Q: What does PBEsol+D3 give for triclinic ZnIn3AsS4 (P1)?
A: The average volume per atom is 24.0 Å³ per atom.

Q: What does DFT (r2SCAN) give for rhombohedral Ba2AuAs (R3m)?
A: The average volume per atom is 38.2 Å³ per atom.

Task: estimate the HSE12s result for NbVSe5 (C2).
Answer: average volume per atom 22.4 Å³ per atom

Q: What does MS1 give for hexagonal BaCdOSe (P6_3mc)?
A: The average volume per atom is 25.8 Å³ per atom.

Task: estimate the hybrid DFT (HSE06) result for monoclinic In3AsS3 (Cm).
Answer: average volume per atom 28.4 Å³ per atom

Q: What does DFT (LDA) give for monoclinic MgCd3SeTe2S (Pm)?
A: The average volume per atom is 28.5 Å³ per atom.

Task: estimate the optPBE-vdW result for hexagonal PdAlO2 (P6_3/mmc).
Answer: average volume per atom 10.7 Å³ per atom

Task: estimate the PET-OMAD-S+D3(BJ) (machine-learned potential) result for rhombohedral CdHgO2 (R-3m).
Answer: average volume per atom 15.8 Å³ per atom
Experimentally, CdHgO2 (C2/m) has a volume of 15.04 Å³/atom (diffraction).

Q: What does Stillinger-Weber (force field) give for rhombohedral Cd2HgZn2Se5 (R3m)?
A: The average volume per atom is 25.6 Å³ per atom.

Task: estimate the DFT (r2SCAN) result for trigonal GeSiCSn (P3m1) (at 15 GPa).
Answer: average volume per atom 16.5 Å³ per atom

Q: What does r2SCAN+SOC give for tetragonal BaNi2P2 (I4/mmm)?
A: The average volume per atom is 18.4 Å³ per atom.

Task: estimate the DFT-PBEsol result for cubic Pd3In (Pm-3m) (+0.8% [110] uniaxial strain).
Answer: average volume per atom 15.7 Å³ per atom

Task: estimate the SevenNet-0+D3(BJ) (machine-learned potential) result for rhombohedral Au2SnBr6 (R-3) (at 4 GPa).
Answer: average volume per atom 24.7 Å³ per atom

Task: estimate the DFT (r2SCAN) result for cubic CsNa2As (Fm-3m).
Answer: average volume per atom 28.5 Å³ per atom

Q: What does PET-OMat-S (machine-learned potential) give for tetragonal TiZn2Ga (P4/mmm)?
A: The average volume per atom is 15.1 Å³ per atom.

Task: estimate the MACE-MPA-0 (machine-learned potential) result for Cd4Zn2SeS3Te2 (C2) (-4.5% biaxial strain in the (001) plane).
Answer: average volume per atom 26.8 Å³ per atom

Q: What does PET-OMAD-S (machine-learned potential) give for orthorhombic Al4NP2Bi (Pmm2)?
A: The average volume per atom is 19.4 Å³ per atom.

Task: estimate the DFT (r2SCAN) result for TiRh2Al3 (P4/mmm).
Answer: average volume per atom 14.2 Å³ per atom

Q: What does PET-MAD-S 1.6 (machine-learned potential) give for trigonal PbGe4C (P3m1)?
A: The average volume per atom is 21.2 Å³ per atom.

Q: What does AM05 give for tetragonal Ag2HgGeSe4 (I-42m)?
A: The average volume per atom is 22.2 Å³ per atom.

Q: What does DFT (r2SCAN) give for hexagonal HfAl2 (P6/mmm)?
A: The average volume per atom is 17.4 Å³ per atom.

Q: What does SCAN+rVV10 give for trigonal InAlWO6 (P-31c)?
A: The average volume per atom is 10.9 Å³ per atom.

Q: What does GFN1-xTB (tight binding) give for trigonal W4S5Se3 (P3m1) (at 1 GPa)?
A: The average volume per atom is 17.3 Å³ per atom.

Q: What does r2SCAN-L give for Zn3SSe2 (P3m1)?
A: The average volume per atom is 21.9 Å³ per atom.